At the PBE0 level, In2Ga3AlSb6 (P3m1, no. 156) (remark: doubtful: the step to a band edge, which was taken from another method's bands, may not hold here) shows a computed band gap of 0.90 eV.
According to SevenNet-l3i5 (machine-learned potential), CoPdPt2Ni4 (Pmmm, no. 47) has a bulk modulus of 222 GPa.
At the DFT-PBEsol level, Cd2AsCl (P3m1, no. 156) (-2% axial strain in the [0001] direction) shows an average transverse strain of 0.361 %.
At the DFT-PBE level, 4H-SiC (+3% axial strain in the [0001] direction) (remark: without LO-TO splitting) shows a highest phonon wavenumber at q = 0 (without LO–TO splitting) of 849 1/cm. In the lab, unstrained SiC (3C (zinc blende), F-43m) shows a highest zone-centre phonon of 797.5 cm⁻¹ (292 K, FTIR reflectance).
At the DFT-PBEsol level, InAu3O2 (Pmma, no. 51) shows a near-Fermi-level density of states (DOS, window half-width ≈ 0.4 eV) of 0.210 states/eV per atom.
At the DFT-PBE level, RbSrClI2 (P4/mmm, no. 123) (under 4 GPa pressure) shows an average volume per atom of 40.0 Å3/atom.
At the DFT-PBE level, NiCoO2 (R-3m, no. 166) (lattice parameters set to PdCoO2 values) shows a net magnetic moment μ of 0.18 Bohr magnetons per atom.
According to DFT (r2SCAN), α-GaN (+4.5% (0001) biaxial strain) has an average volume per atom of 12.2 Å3/atom. Experimentally, unstrained GaN (P63mc) has a volume of 11.52 Å³/atom (diffraction).
According to DFT (LDA), Ba2H3NO6 (P-62m, no. 189) has an orientationally averaged effective hole mass (harmonic average) of 1.376 m_0.
According to DFT-PBEsol, CsMnCl3 (R-3m) (-3% uniaxial strain along [1-100]) (remark: not the ground state; doubtful) has an orientationally averaged effective hole mass (harmonic average) of 1.306 m_0.
At the DFT (r2SCAN) level, Li5ClBr4 (I4/mmm, no. 139) shows an electron effective mass of 0.38 m_0.
At the GFN1-xTB (tight binding) level, AlGa3O6 (Cm) shows an average volume per atom of 11.1 Å3/atom.